First-principles data

Q: What does optPBE-vdW give for SrCaPtAg in C2, No. 5?
A: The mean atomic volume is 27.0 Å^3/atom.

Task: estimate the PBEsol result for ordered Cs0.5K0.5BeBr3 in Cm, No. 8 (+0.75% isotropic strain within the (100) plane).
Answer: mean atomic volume 31.7 Å^3/atom

Task: estimate the PET-OMAD-S (machine-learned potential) result for La2AuZnSi2 in P-6m2, No. 187.
Answer: mean atomic volume 22.2 Å^3/atom

Task: estimate the r2SCAN result for ZrMnAu4 in C2/m.
Answer: mean atomic volume 17.9 Å^3/atom

Task: estimate the r2SCAN result for ordered Cd0.25Hg0.25Zn0.5S in I-4, No. 82.
Answer: mean atomic volume 22.4 Å^3/atom

Task: estimate the PET-OMAD-S (machine-learned potential) result for Ta2SiGe in P2/m.
Answer: mean atomic volume 16.0 Å^3/atom

Task: estimate the SG4 result for TaW2C2 in C2/m.
Answer: mean atomic volume 11.8 Å^3/atom

Task: estimate the r2SCAN result for La6GaFeO2 in Fm-3m, No. 225 (remark: not the ground state).
Answer: mean atomic volume 25.3 Å^3/atom

Q: What does r2SCAN give for Pt2InF8 in C2/m, No. 12 (+1% isotropic strain within the (010) plane)?
A: The mean atomic volume is 15.5 Å^3/atom.

Task: estimate the r2SCANh result for CaIn2O4 (calcium indium oxide) in Cmcm, No. 63 (+0.5% isotropic strain within the (100) plane).
Answer: mean atomic volume 12.6 Å^3/atom

Q: What does HSE06 give for Ba2FeTaO6 in Fm-3m (remark: not the ground state)?
A: The mean atomic volume is 13.3 Å^3/atom.

Q: What does vdW-DF2 give for δ-WN in P-6m2?
A: The mean atomic volume is 11.1 Å^3/atom.
Experimentally, WN (P-6m2) has a volume of 10.23 Å³/atom (diffraction).

Q: What does PBEsol give for Sr3Y4O9 in R3, No. 146?
A: The mean atomic volume is 15.8 Å^3/atom.

Task: estimate the PET-OMAD-S (machine-learned potential) result for Ge5Si in P-3m1, No. 164.
Answer: mean atomic volume 22.2 Å^3/atom

Task: estimate the PET-MAD-S 1.6 (machine-learned potential) result for Sr2RuGa in R3m, No. 160.
Answer: mean atomic volume 32.5 Å^3/atom

Task: estimate the PBEsol result for Hf2SnTiO8 in Cmm2, No. 35.
Answer: mean atomic volume 11.9 Å^3/atom

Task: estimate the PET-OMat-S (machine-learned potential) result for In3AlN3As in P3m1.
Answer: mean atomic volume 17.6 Å^3/atom

Q: What does HSE06 give for ZnTlAlSe3Te in P1, No. 1?
A: The mean atomic volume is 28.0 Å^3/atom.

Task: estimate the r2SCAN result for ordered Sc0.8Al0.2N in Immm, No. 71.
Answer: mean atomic volume 10.8 Å^3/atom

Q: What does PBEsol give for ordered Hg0.5Zn0.5S in Pna2_1, No. 33?
A: The mean atomic volume is 22.0 Å^3/atom.

Q: What does r2SCAN give for n = 3 Ruddlesden–Popper Sr4Ti3O10 (-1% isotropic strain within the (001) plane)?
A: The mean atomic volume is 12.5 Å^3/atom.

Q: What does PET-MAD-S 1.6 (machine-learned potential) give for KBiIn2I5Cl in P1, No. 1?
A: The mean atomic volume is 44.7 Å^3/atom.

Q: What does PET-OMAD-S (machine-learned potential) give for CdSe (cadmium(II) selenide) in C2/m, No. 12?
A: The mean atomic volume is 22.3 Å^3/atom.
In experiments on CdSe (P63mc), the volume is 28.05 Å³/atom (diffraction).

Q: What does r2SCAN give for Sr2PtCo3 in R-3m?
A: The mean atomic volume is 18.3 Å^3/atom.